Simulation summary

Ti6ON2 (Pnnm), (113) surface plane / r2SCAN+rVV10 / E_surf 2.55 J/m^2
In2O(PO4) (P-1) / DFT-HSE06 / calculated minimum direct band gap 3.71 eV / calculated fundamental gap including spin–orbit effects 3.44 eV
L12 Fe3Pt (Pm-3m) / DFT-r2SCAN / mean atomic volume 13.1 Å³/atom; vs observed: volume = 12.97 Å³/atom (diffraction)
WNiP (P-62m) / DFT-r2SCAN / shear modulus 92 GPa / elastic modulus (E) 249 GPa
calcium metaborate(I) / DFT-r2SCAN / calculated E_gap 5.98 eV
Fe5GeB2 (I4/mcm), (001) surface plane, slab: large / RPBE / fluorine adsorption energy calculated with the RPBE functional -0.186 eV
Ta2Nb (Fmmm), (113) surface plane / DFT-r2SCAN / work function φ 4.75 eV
Zr3Pd (Cmcm) / DFT-r2SCAN / formation energy -0.34 eV/atom
CaHf4N6 (C2/m) / DFT-HSE06 / calculated minimum direct band gap 2.71 eV / calculated fundamental gap including spin–orbit effects 2.58 eV
HfIr2Zn (Fm-3m) / DFT-r2SCAN / formation energy -0.80 eV/atom
Ba3As4 (Fdd2), (101) surface plane / r2SCAN+rVV10 / E_surf 0.59 J/m^2
ordered Cd0.8Zn0.2Te (R3m), neutral V_{Te}, Te-rich conditions / r2SCAN+rVV10 / defect formation energy 2.65 eV
chalcopyrite MgSnAs2 / HSEsol / calculated minimum direct band gap 1.28 eV / crystal density 4.50 g/cm^3 / energy relative to competing phases -25 meV/atom
BiInTe2 (R-3m), neutral V_{In}, In-rich conditions / r2SCAN+rVV10 / defect formation energy 0.28 eV
Dy2Ir2Sn (P4/mbm), (310) surface plane / DFT-r2SCAN / work function φ 3.63 eV
MnFeAl (P4/nmm), (001) surface plane / DFT-r2SCAN (remark: on the Al side of (001), next to Al and Mn) / r2SCAN energy of N2 fragments coadsorbed on neighboring sites -1.71 eV